{"formula": "monoclinic FeCo2Ni", "sg": "P2/m", "xc": "r2SCAN", "calculated bandgap [eV]": 0.00}
{"formula": "orthorhombic ordered LaCuAl0.5In0.5Ga2", "sg": "Pmm2", "case": "(100)-plane biaxial strain: -0.75%", "xc": "r2SCAN", "a-axis length [Å]": 4.317, "lattice constant b [Å]": 4.283, "unit-cell edge length c [Å]": 10.64, "D_calc [g/cm^3]": 6.967, "mean distance to the closest neighbouring atom [Å]": 2.596, "minimum first-shell distance around Ga [Å]": 2.384}
{"formula": "rhombohedral WS2", "sg": "R-3m", "xc": "r²SCAN+D3(BJ)", "D_calc [g/cm^3]": 7.642, "mean distance to the closest neighbouring atom [Å]": 2.416, "a-axis length [Å]": 3.205, "unit-cell edge length c [Å]": 18.17, "average of the 6 shortest interatomic distances from the W site [Å]": 2.416, "measured": "WS2 (P63/mmc): density 7.6 g/cm³"}
{"formula": "trigonal Ag4CuIn3", "sg": "P3m1", "case": "(11-20)-plane biaxial strain: +1.6%", "xc": "vdW-DF3-opt1", "electronic density of states near the Fermi level (within about 0.2 eV) [states/eV per atom]": 0.296}
{"formula": "Ba2SrBr6", "sg": "P-62m", "xc": "r²SCAN+D3(BJ)", "V/N [Å3/atom]": 32.2}
{"formula": "CuAg", "sg": "Pmma", "xc": "HISS", "remark": "doubtful", "⟨vF⟩ [10⁵ m/s]": 13.60}
{"formula": "orthorhombic Ti2Co2Al", "sg": "Immm", "xc": "HSE06", "calculated bandgap [eV]": 0.00}
{"formula": "orthorhombic Al2PN", "sg": "Amm2", "xc": "rev-vdW-DF2", "formation enthalpy [eV/atom]": -0.54}
{"formula": "cubic CoV", "sg": "Pm-3m", "xc": "HSE06", "electronic density of states near the Fermi level (within about 0.2 eV) [states/eV per atom]": 0.181, "spin polarization near the Fermi level [%]": 46.73, "largest on-site spin moment [Bohr magnetons]": 1.724}
{"formula": "triclinic C2H18CdN2O12S2", "sg": "P-1", "case": "(001)-plane biaxial strain: -0.8%", "xc": "PET-OMat-S+D3(BJ) (machine-learned potential)", "V/N [Å3/atom]": 8.9, "measured": "unstrained C2H18CdN2O12S2 (P-1): volume 9.09 Å³/atom (293 K, diffraction)"}
{"formula": "monoclinic Pt3Si", "case": "(100)-plane biaxial strain: -3%", "xc": "r²SCAN+D3(BJ)-ATM", "V/N [Å3/atom]": 14.5}
{"formula": "hexagonal CdAg3", "sg": "P6_3/mmc", "xc": "RPA@r²SCAN", "formation enthalpy [eV/atom]": -0.07}
{"formula": "trigonal In6P4AsSb", "sg": "P3m1", "xc": "rMS-RPBEl", "formation enthalpy [eV/atom]": -0.16}
{"formula": "tetragonal Mg2ZrRu4Ge", "sg": "P4/mmm", "xc": "SOGGA", "V/N [Å3/atom]": 14.7}
{"formula": "MnFeZrGe2", "sg": "I-4m2", "case": "+3% biaxial strain in the (110) plane, other dimensions held", "xc": "PBEsol", "electronic density of states near the Fermi level (within about 0.2 eV) [states/eV per atom]": 0.720, "spin polarization near the Fermi level [%]": -14.58, "largest on-site spin moment [Bohr magnetons]": 2.478, "average in-plane stress (σxx + σyy)/2 (tensile > 0) [GPa]": 9.522}
{"formula": "tetragonal Hf4NiSb", "sg": "P4/mcc", "xc": "HSE06", "formation enthalpy [eV/atom]": -0.36}
{"formula": "tetragonal Ta2MnIn", "sg": "P4/mmm", "xc": "SCAN", "remark": "doubtful: it includes the strain energy of another functional's geometry", "formation enthalpy [eV/atom]": 0.01}
{"formula": "thortveitite-type In2Ge2O7", "sg": "C2/m", "case": "(100)-plane biaxial strain: -2.4%", "xc": "vdW-DF-cx", "calculated minimum direct band gap [eV]": 1.738, "measured": "unstrained In2Ge2O7 (C2/m): band gap 4.43 eV"}
{"formula": "hexagonal Sc5Ga3", "sg": "P6_3/mcm", "xc": "r2SCAN", "formation enthalpy [eV/atom]": -0.61, "measured": "formation enthalpy -475.2 kJ/mol, or -0.6156 eV/atom (powder, 298 K, direct synthesis calorimetry)"}
{"formula": "monoclinic Cu2ZnSi2", "sg": "C2/m", "case": "under biaxial strain of +2% in the (001) plane, other dimensions fixed", "xc": "HSEsol", "electronic density of states near the Fermi level (within about 0.2 eV) [states/eV per atom]": 0.240, "E_strain [meV per atom]": 8.320, "average in-plane stress (σxx + σyy)/2 (tensile > 0) [GPa]": 4.439}
{"formula": "rhombohedral Sn2Pb3S2Se3", "sg": "R3m", "xc": "AM05", "remark": "doubtful: the gap is so narrow that the bands may be crossed or inverted", "calculated bandgap [eV]": 0.10}
{"formula": "U2Pt2Sn", "sg": "P4/mbm", "xc": "PBEsol", "a-axis length [Å]": 7.625, "unit-cell edge length c [Å]": 3.645, "D_calc [g/cm^3]": 15.44, "mean distance to the closest neighbouring atom [Å]": 2.842}
{"formula": "monoclinic ordered W0.25Mo0.75S0.25Se1.75", "sg": "Pm", "xc": "r²SCAN+D3(BJ)", "D_calc [g/cm^3]": 7.240, "mean distance to the closest neighbouring atom [Å]": 2.495, "a-axis length [Å]": 5.690, "lattice constant b [Å]": 3.286, "unit-cell edge length c [Å]": 12.96, "cell angle beta (conventional cell) [deg]": 90.00}
{"formula": "rhombohedral LuGaB2O6", "sg": "R-3", "xc": "r2SCAN", "C13 [GPa]": 115.6, "C33 [GPa]": 227.4, "C44 [GPa]": 80.95, "Hill-averaged Poisson ratio": 0.297, "aggregate compressional wave velocity VP [km s⁻¹]": 7.018, "speed of sound (shear waves, polycrystal) [km s⁻¹]": 3.773}